DFT results

## A-type Lu2O3 in P-3m1
PBEsol results
volume per atom: 12.6 Å³ per atom
measured: Lu2O3 (I213): volume = 14.02 Å³/atom (diffraction)